* Fe2Ni6Au (space group C2/m): r2SCAN meta-GGA net magnetization 1.1 Bohr magnetons per atom
* Fe₃Al₈ (space group C2/c, #15): r2SCAN meta-GGA net magnetization 0.0 Bohr magnetons per atom
* beta-CeZnPO: r2SCAN meta-GGA net magnetization 0.0 Bohr magnetons per atom
* K₃Sr₂AmO₆ (space group C2/m, #12): r2SCAN meta-GGA net magnetization 0.3 Bohr magnetons per atom
* NiCrSbO₆ (space group P4₂nm, #102): r2SCAN+U net magnetization 0.0 Bohr magnetons per atom
* Na₂SrMnBr₆ (space group R3, #146): r2SCAN+U+rVV10 net magnetization 0.5 Bohr magnetons per atom
* Ca₃Si₂ (space group P4/mbm, #127): r2SCAN meta-GGA net magnetization 0.1 Bohr magnetons per atom
* YMn₂GeC (space group Cmcm, #63): r2SCAN meta-GGA net magnetization 0.0 Bohr magnetons per atom
* Y₄FeTe (space group Pnma, #62): r2SCAN meta-GGA net magnetization 0.0 Bohr magnetons per atom
* vanadium trioxide (space group P2₁/c, #14): r2SCAN+U net magnetization 0.0 Bohr magnetons per atom
* Na2NpTiO6 (space group P4mm): r2SCAN meta-GGA net magnetization 0.0 Bohr magnetons per atom
* Ca₁₇Mg₁₁Al (space group Cm, #8): r2SCAN meta-GGA net magnetization 0.0 Bohr magnetons per atom
* C4H12N2O10P2V2 (space group P21/c): r2SCAN+U+rVV10 net magnetization 0.0 Bohr magnetons per atom
* Ac3Al2VO9 (space group P-3m1): r2SCAN+U net magnetization 0.0 Bohr magnetons per atom
* Rh2TiIn (space group Fm-3m): r2SCAN meta-GGA net magnetization 0.0 Bohr magnetons per atom
* Cs2USe2Br2 (space group I4/mmm): r2SCAN+rVV10 net magnetization 0.0 Bohr magnetons per atom
* K₄Np₃HfS₈ (space group R-3m, #166): r2SCAN+rVV10 net magnetization 0.0 Bohr magnetons per atom
* CuPtCl₅ (space group C2/c, #15): r2SCAN+rVV10 net magnetization 0.1 Bohr magnetons per atom
* MgFeO3 (space group Pnma): r2SCAN+U net magnetization 0.8 Bohr magnetons per atom
* LiPtF₆ (space group R-3, #148): r2SCAN meta-GGA net magnetization 0.1 Bohr magnetons per atom
* Tl₂Rh₂NpS₆ (space group C2/m, #12): r2SCAN meta-GGA net magnetization 0.0 Bohr magnetons per atom
* La4CoNi (space group P21/m): r2SCAN meta-GGA net magnetization 0.0 Bohr magnetons per atom
* YMoFe₁₁ (space group Imm2, #44): r2SCAN meta-GGA net magnetization 2.0 Bohr magnetons per atom; vs experimental value: YMoFe11 (alloy, I4/mmm): saturation moment per atom = 1.508 μB (5 K, high-field magnetization extrapolated to zero field)
* Sc₆C₃S (space group P2₁/m, #11): r2SCAN meta-GGA net magnetization 0.1 Bohr magnetons per atom
* MnRhTe₄ (space group P2/m, #10): r2SCAN+rVV10 net magnetization 0.0 Bohr magnetons per atom
* Ba₆Y₃Cu₆Co₃O₂₂ (space group P2/m, #10): r2SCAN+U net magnetization 0.0 Bohr magnetons per atom
* YSc3Hf (space group Pmma): r2SCAN meta-GGA net magnetization 0.0 Bohr magnetons per atom
* BaCuAmS₃ (space group Cmcm, #63): r2SCAN meta-GGA net magnetization 1.0 Bohr magnetons per atom
* Ce₂O₂BrCl (space group P4mm, #99): r2SCAN+U net magnetization 0.3 Bohr magnetons per atom
* Ni₃Sb(PO₄)₄ (space group Pm, #6): r2SCAN+U net magnetization 0.2 Bohr magnetons per atom
* Hf₂Mo₃Cr (space group R-3m, #166): r2SCAN meta-GGA net magnetization 0.0 Bohr magnetons per atom
* CsK₂NpCl₆ (space group P2₁/c, #14): r2SCAN+U net magnetization 0.4 Bohr magnetons per atom